trigonal Pt2Sn2TiTe10 (P3m1) | r2SCAN+rVV10 | cell volume per atom: 28.6 Å^3/atom
ZnPb2SnS4 (C2/m) | GGA-PBEsol | cell volume per atom: 22.7 Å^3/atom
hexagonal CdS (P63mc) | GGA-PBEsol | cell volume per atom: 24.8 Å^3/atom [measured: CdS (F-43m): volume 24.81 Å³/atom (diffraction)]
rhombohedral Be2BO3H (R-3c), -1.5% (0001) biaxial strain | PET-OMat-S+D3(BJ) (machine-learned potential) | cell volume per atom: 9.4 Å^3/atom
monoclinic Nb2Zr3C4 (C2/m) | GGA-PBEsol | cell volume per atom: 13.4 Å^3/atom
monoclinic SnTiHf2Te6S2 (P2/m) | r2SCAN+rVV10 | cell volume per atom: 29.2 Å^3/atom
Nb, uniaxial [001] strain of -1% | SevenNet-l3i5 (machine-learned potential) | cell volume per atom: 18.3 Å^3/atom [measured: unstrained Nb (Im-3m): volume 18.07 Å³/atom (diffraction)]
Ga5AlN3As3 (P3m1), -1.2% biaxial strain in the (0001) plane | r²SCAN | cell volume per atom: 16.2 Å^3/atom
monoclinic Bi2AuCuTe6 (Cm), uniaxial [001] strain of +1.6% | r²SCAN | cell volume per atom: 33.7 Å^3/atom
rhombohedral GaAlAg2O4 (R-3m) | GAM | cell volume per atom: 12.4 Å^3/atom
Mn3Ga (P63/mmc) | LDA (remark: not the ground state) | cell volume per atom: 11.0 Å^3/atom
monoclinic C10H10Cl4N2Pt (C2/m) | HSE06+D3(BJ) | cell volume per atom: 11.5 Å^3/atom [measured: volume 11.74 Å³/atom (173 K, diffraction)]
Cs2PbZn2S4 (C2/m), +1.6% biaxial strain in the (001) plane | GGA-PBEsol | cell volume per atom: 27.3 Å^3/atom
tetragonal CSe2 (P42/mnm) | optB88-vdW | cell volume per atom: 30.1 Å^3/atom
tetragonal NiPd2MnFe4 (P4/mmm) | MACE-MPA-0 (machine-learned potential) | cell volume per atom: 13.0 Å^3/atom
monoclinic TaNaI6 (C2/m) | r2SCAN+D3(BJ) | cell volume per atom: 38.9 Å^3/atom
orthorhombic InPdV2Nb2 (Cmm2), uniaxial [010] strain of -1.6% | SevenNet-l3i5 (machine-learned potential) (remark: doubtful: it relaxed to a cell whose proportions differ from the given one's by over 8%) | cell volume per atom: 16.7 Å^3/atom
orthorhombic AlRu5W2 (Amm2) | GGA-PBEsol | cell volume per atom: 14.0 Å^3/atom
triclinic BiPb2SbTe5 (P1) | PET-MAD-S 1.6 (machine-learned potential) | cell volume per atom: 36.5 Å^3/atom
η-Sn4Au (Ccce) | rSCAN | cell volume per atom: 25.4 Å^3/atom [measured: Sn4Au (Aea2): volume 24.84 Å³/atom (diffraction)]
monoclinic RuCo3Ni2Si4 (C2/m) | GGA-PBEsol | cell volume per atom: 11.8 Å^3/atom
tetragonal PdIrFe4Ge2 (P-4m2) | HSE03 (remark: doubtful: it relaxed to a cell whose proportions differ from the given one's by over 8%) | cell volume per atom: 13.3 Å^3/atom
tetragonal FeIr8 (I4/mmm) | r²SCAN | cell volume per atom: 14.0 Å^3/atom
trigonal Nb2CN (P-3m1), +0.75% (10-10) biaxial strain | GGA-PBEsol | cell volume per atom: 10.8 Å^3/atom
rhombohedral CBrN (R3m) | PET-MAD-S 1.6+D3(BJ) (machine-learned potential) | cell volume per atom: 21.8 Å^3/atom
Gd2CuO4 (I4/mmm) | GGA-PBEsol | cell volume per atom: 12.5 Å^3/atom [measured: volume 12.75 Å³/atom (diffraction)]
orthorhombic SnSeTe (I212121) | GGA-PBEsol (remark: doubtful: it relaxed to a cell whose proportions differ from the given one's by over 8%) | cell volume per atom: 33.4 Å^3/atom
tetragonal In3Sc4N7 (I4/mmm), at p = 12 GPa | GGA-PBEsol | cell volume per atom: 11.2 Å^3/atom
orthorhombic Ni2Co4TaTi (Pmm2) | PET-OMat-S (machine-learned potential) | cell volume per atom: 11.8 Å^3/atom
trigonal BiCr2Te6 (P-31m), ferromagnetically ordered | LDA | cell volume per atom: 26.4 Å^3/atom
triclinic GaSe2 (P1), uniaxial [100] strain of +1.6% | GGA-PBEsol | cell volume per atom: 24.2 Å^3/atom
Ni2Ag2Sn3 (Amm2) | GGA-PBEsol | cell volume per atom: 18.6 Å^3/atom